| formula | symmetry | system | theory | remark | result | measured |
|---|---|---|---|---|---|---|
| monoclinic SnGe3S4 | Pm | - | rev-vdW-DF2 | - | a-axis lattice constant 4.287 Å; b-axis lattice constant 3.767 Å; c-axis length 10.76 Å; density ρ 4.443 g cm⁻³; mean nearest-neighbour distance 2.483 Å; average distance from S to its 3 nearest neighbors 2.523 Å | - |
| HgCdS2 | Cm | Ga substituting for Cd (site 2 of 3), 1 in 9 | GGA-PBE | - | a-axis lattice constant 15.57 Å; b-axis lattice constant 4.209 Å; c-axis length 10.04 Å; average of the 4 shortest interatomic distances from the doping site 2.357 Å; per-atom volume change ΔV/V0 -0.182 % | - |
| hexagonal zirconium mononitride (ZrN) | P63/mmc | - | GGA-PBEsol | - | a-axis lattice constant 3.163 Å; c-axis length 5.438 Å; density ρ 7.415 g cm⁻³; mean nearest-neighbour distance 2.277 Å; minimum interatomic distance 2.277 Å | ZrN (phase not stated): density = 7.09 g/cm³ (cubic) |
| trigonal ZrSnS4 | P-3m1 | - | r2SCAN+D3(BJ) | - | a-axis lattice constant 3.667 Å; c-axis length 11.76 Å | - |
| trigonal TaNbC | P3m1 | Pb at the Ta position (Pb_Ta), 11.1% Pb | GGA-PBEsol | - | a-axis lattice constant 3.112 Å; c-axis length 4.978 Å; average of the 3 shortest interatomic distances from the doping site 2.498 Å; per-atom volume change ΔV/V0 1.499 % | - |
| cubic double perovskite Ba2CaOsO6 | - | Cs at the Ba position (Cs_Ba), 1 in 8 | GGA-PBEsol | not the ground state | a-axis lattice constant 8.337 Å; average of the 12 shortest interatomic distances from the doping site 3.049 Å; per-atom volume change ΔV/V0 0.544 % | - |
| β-TaNO | - | S at the N position (S_N), 25% S | r²SCAN | - | a-axis lattice constant 5.181 Å; b-axis lattice constant 5.185 Å; c-axis length 5.469 Å; average of the 4 shortest interatomic distances from the doping site 2.431 Å; per-atom volume change ΔV/V0 10.52 % | - |
| zinc blende mercuric telluride | - | - | GGA-PBE | - | a-axis lattice constant 6.645 Å; density ρ 7.429 g cm⁻³; mean nearest-neighbour distance 2.877 Å; minimum interatomic distance 2.877 Å | a = 6.453 Å, density = 8.079 g/cm³ (single crystal, 290 K) |
| cadmium(II) oxide (CdO) | - | (001) slab, about 12 Å thick | GGA-PBEsol | - | a-axis lattice constant 3.328 Å; mean nearest-neighbour distance 2.343 Å; geometric thickness (center to center of the outermost atoms) 9.407 Å | - |
| ZnSiN2 | P3m1 | In substituting for Zn, 1 in 9 | GGA-PBE | - | a-axis lattice constant 3.104 Å; c-axis length 5.306 Å; average of the 4 shortest interatomic distances from the doping site 2.106 Å; per-atom volume change ΔV/V0 2.724 % | - |
| trigonal InGa3S4 | P3m1 | Si at the Ga position (Si_Ga) (site 1 of 3), 1 in 12 | PBE+D3(BJ) | - | a-axis lattice constant 3.667 Å; c-axis length 15.56 Å; average of the 4 shortest interatomic distances from the doping site 2.275 Å; per-atom volume change ΔV/V0 -0.631 % | - |
| CuPt-ordered GaAlAs2 | R3m | Cd substituting for Ga, 1 in 7 | GGA-PBEsol | - | a-axis lattice constant 4.020 Å; c-axis length 19.82 Å; average of the 4 shortest interatomic distances from the doping site 2.592 Å; per-atom volume change ΔV/V0 1.273 % | - |
| InAlAsSb | Pm | - | GGA-PBE | - | a-axis lattice constant 7.589 Å; b-axis lattice constant 4.376 Å; c-axis length 7.603 Å; density ρ 4.723 g cm⁻³; mean nearest-neighbour distance 2.612 Å; ∠(a, c) of the conventional cell 109.5 degrees | - |
| tetragonal lead titanium oxide | P4mm | - | GGA-PBEsol | - | a-axis lattice constant 3.875 Å; c-axis length 4.191 Å | a = 3.905 Å (tetragonal perovskite, 293 K) |
| rhombohedral Mg2GeSiO6 | R3 | In at the Si position (In_Si), 1 in 4 | GGA-PBE | - | a-axis lattice constant 4.982 Å; c-axis length 13.94 Å; average of the 6 shortest interatomic distances from the doping site 2.132 Å; per-atom volume change ΔV/V0 4.410 % | - |
| tetragonal ZrTiN2 | P4/mmm | P at the N position (P_N) (next to 2 Ti and 4 Zr), 1 in 16 | GGA-PBE | - | a-axis lattice constant 3.197 Å; c-axis length 4.465 Å; average of the 6 shortest interatomic distances from the doping site 2.379 Å; per-atom volume change ΔV/V0 3.728 % | - |